Computed values

CrZrAs2 in P-3m1; DFT (PBEsol); calculated band gap Eg: 0.00 eV
ScZrIn in Cmcm; LDA (VWN); calculated band gap Eg: 0.00 eV
BiRbSe2 in R-3m; B3LYP; calculated band gap Eg: 2.12 eV
ClS2ScSr in C2/m; DFT (r2SCAN); calculated band gap Eg: 2.31 eV
STeZn2 in Pmc21; hybrid DFT (HSE06); calculated band gap Eg: 2.15 eV; vs experiment: ZnS0.5Te0.5 (alloy): band gap 2.36 eV
BTaTe in R-3m; vdW-DF2; calculated band gap Eg: 0.00 eV
Bi2S2Te in C2/m, +1.5% uniaxial strain along [100], other dimensions held; HSE06+D3(BJ); calculated band gap Eg: 1.59 eV
CHf6NO in P312; HISS; calculated band gap Eg: 0.00 eV
InNTi2 in R-3m; SCAN; calculated band gap Eg: 0.00 eV; vs experiment: InNTi2 (Cr2AlC type, P63/mmc): band gap 0 eV (a metal, no gap)
B2 RuTi in Pm-3m, uniaxially strained by -4.5% along [111], zero transverse strain; DFT-LDA; calculated band gap Eg: 0.00 eV; vs experiment: unstrained RuTi (B2, Pm-3m): band gap 0 eV (a metal, no gap)
AgCo2Zr2 in Immm, -1.5% (001) biaxial strain; TM; calculated band gap Eg: 0.00 eV
BiLuO2 in R-3m; DFT (r2SCAN); calculated band gap Eg: 0.00 eV
BeO2Zn in I-42d; DD-RSH-CAM; calculated band gap Eg: 6.25 eV
rock-salt MgSe in Fm-3m; DFT (PBEsol); calculated band gap Eg: 1.78 eV; vs experiment: MgSe (zinc blende, F-43m): band gap 4.05 eV (300 K)
AsLa2Pd2Si in P-6m2; DFT (r2SCAN); calculated band gap Eg: 0.00 eV
Ag2CdS2Se2Si in Fmm2; hybrid DFT (HSE06); calculated band gap Eg: 1.56 eV
AuInSnZr in Pmmm; hybrid DFT (HSE06); calculated band gap Eg: 0.00 eV
1T-TiTe2 in P-3m1, +3% shear strain between [1-100] and [0001]; GW (G0W0@PBEsol); calculated band gap Eg: 0.00 eV; vs experiment: unstrained TiTe2 (P-3m1): band gap 0 eV (metallic, no gap)
Rh2TiZn in Fm-3m; AM05; calculated band gap Eg: 0.00 eV
CaPPt in P-6m2; hybrid DFT (HSE06); calculated band gap Eg: 0.00 eV
Pb2S3Se3Zr in P3m1; rVV10; calculated band gap Eg: 0.00 eV
GeMoSi in P3212, at p = 3 GPa; hybrid DFT (HSE06); calculated band gap Eg: 0.49 eV
NiScSn in P63mc; WC; calculated band gap Eg: 0.00 eV
Al4As3P in Pmm2, -3% uniaxial deformation along [001]; hybrid DFT (HSE06); calculated band gap Eg: 1.86 eV